With G0W0@r2SCAN, we obtain for BeK₄P₂ (space group R-3m) an offset of the lowest direct bandgap above the fundamental bandgap in one-shot GW before excitonic corrections of 0.02 eV.

Calculations on BaH₆Pd (space group R-3m) with r2SCAN yield an E_form of -0.27 eV per atom.

With r2SCAN+rVV10, we obtain for BrF (space group Cc) a density of 3.75 g/cm³, a formation energy with respect to competing phases of 167 meV atom⁻¹ and a cohesive energy (E_coh) of 1.66 eV per atom.

With r2SCAN, we obtain for B₂CaIr₃ (space group P6/mmm) an elastic shear modulus of 141 GPa and a modulus of elasticity in tension of 356 GPa.

Calculations on Au₃Dy₂In₂Pt (space group R3m) with PBE yield an E_form of -0.76 eV per atom.

Calculations on HoIn₂O₆Sm (space group Amm2) (gap: HSE06, wavelength: 589, thickness: 500) with PBE with independent particles and HSE06's gap, at 589 nm (remark: 4f levels left out) yield a sub-direct-gap refractive index n(589 nm) of 2.12 and a double refraction at 589 nm (if that is longer than the direct-gap wavelength) of 0.090.

With HSE06, we obtain for SrLu4O7 (space group Cm) a calculated minimum direct band gap of 4.83 eV.

With r2SCAN, we obtain for InNaTe₄Zn₂ (space group I-42m) an E_form of -0.61 eV per atom.

Calculations on CaPb2Te3 (space group R-3c) with r2SCAN+rVV10 yield a total magnetic moment per atom of 0.00 μ_B/atom.

With PBEsol+DMFT on the frontier bands at 600 K, paramagnetic, we obtain for spinel O₄V₂Zn (kelvin: 600) a paramagnetic DMFT energy gap in a low-energy model of the frontier bands of 1.6 eV, a persistent local magnetic moment along one axis in the paramagnetic state (frontier-band DMFT) of 2 μ_B and a z component of the instantaneous local moment in frontier-band DMFT of 1.99 μ_B.

With r2SCAN, we obtain for LiMn2Cr2O8 (space group Imm2) a density of 4.29 g/cm³, a formation energy with respect to competing phases of 69 meV atom⁻¹ and a cohesive energy (E_coh) of 5.05 eV per atom.

Calculations on F₆MnSi (space group R-3) with the learned potential PET-OMATPES yield an energy of the lowest competing structure found relative to the crystal (both relaxed with a machine-learned potential only) of 3 meV atom⁻¹.

Calculations on Cu₂O₄TlV (space group P-42₁c) with r2SCAN yield a formation energy with respect to competing phases of 21 meV atom⁻¹.

Calculations on Cu₂NiO₄ (space group Imma) with r2SCAN yield a maximum local magnetic moment of 0.93 μ_B, a Js of 0.34 T and an absolute spin polarisation at the Fermi level of 100 %.

Calculations on Ir₅V₃ (space group Cmmm) with PBE yield an elastic shear modulus of 160 GPa and a modulus of elasticity in tension of 405 GPa.

Calculations on Cs₃I₉Mo₂ (space group R3m) with r2SCAN+rVV10 yield a volume of 41.2 Å3/atom. As measured, Cs3I9Mo2 (P63/mmc) has a volume of 40.18 Å³/atom (diffraction).

With r2SCAN, we obtain for GdPdSn (space group Pnma) a total magnetic moment per atom of 0.00 μ_B/atom.

Calculations on CH2PN (space group Cm) with r2SCAN+D4 yield a total magnetic moment per atom of 0.00 μ_B/atom.

Calculations on Tl2LuCl5 (space group P21/m) with r2SCAN+rVV10 yield an E_form of -1.93 eV per atom.

Calculations on Li2TcO3 (space group C2/m) with r2SCAN yield a calculated minimum direct band gap of 0.96 eV.

With r2SCAN, we obtain for Mg₂PtSi (space group F-43m) a density of 7.25 g/cm³, a formation energy with respect to competing phases of 292 meV atom⁻¹, a cohesive energy (E_coh) of 3.81 eV per atom and a density of states at the Fermi level of 0.15 per eV per atom.

With PBE, we obtain for LaMnO4 (space group I41/a) a density of 5.27 g/cm³, a formation energy with respect to competing phases of 49 meV atom⁻¹ and a cohesive energy (E_coh) of 5.83 eV per atom.

Calculations on LiO₆Os₂ (space group P4₂/mnm) with r2SCAN yield a density of 8.40 g/cm³, a cohesive energy (E_coh) of 5.22 eV per atom and a density of states at the Fermi level of 0.42 per eV per atom.

Calculations on Al₂Bi₃Br₇I₂Te₃ (space group Cm) with r2SCAN+D4 yield a calculated difference between the minimum direct gap and the fundamental band gap of the freestanding monolayer of 0.25 eV, a depth of the highest occupied state below the vacuum level in an isolated layer of 6.16 eV, a vacuum level offset ΔE_vac between the two sides of an isolated layer of 3.04 eV, a calculated bandgap difference ΔEg (isolated layer minus bulk crystal) of -0.93 eV and a net magnetic moment per unit area of a freestanding monolayer of 0 μB per nm².

Calculations on Ba₂FeNbO₆ (space group Fm-3m) with r2SCAN yield an E_form of -2.85 eV per atom.

With r2SCAN+rVV10, we obtain for HgSe₄Ta₂ (space group Imm2) a density of 7.76 g/cm³, a formation energy with respect to competing phases of 66 meV atom⁻¹ and a cohesive energy (E_coh) of 4.77 eV per atom.

Calculations on Rb2Y8Se9 (space group R-3m) with r2SCAN yield a density of 5.07 g/cm³, a formation energy with respect to competing phases of 21 meV atom⁻¹, a cohesive energy (E_coh) of 4.90 eV per atom and a density of states at the Fermi level of 0.41 per eV per atom.

Calculations on Al₈Mn₃O₁₈ (space group R-3) with r2SCAN+U (remark: the magnetic order is undecided) yield a total magnetic moment per atom of 0.10 μ_B/atom.

Calculations on Ga₈Ir₃Np₃ (space group C2/m) with r2SCAN yield a density of 12.01 g/cm³, a formation energy with respect to competing phases of 5 meV atom⁻¹, a cohesive energy (E_coh) of 4.72 eV per atom and a density of states at the Fermi level of 0.35 per eV per atom.

Calculations on Cl₁₈ScTi₈ (space group P1) with r2SCAN+U+rVV10 yield a volume of 23.0 Å3/atom.

With r2SCANh, we obtain for ordered LiBr₀.₂₅Cl₀.₇₅ (space group I-42m) an E_form of -2.00 eV per atom.

With r2SCAN, we obtain for FeGe₃Nd (space group I4mm) (remark: 4f moments left out) a total magnetic moment per atom of 0.20 μ_B/atom.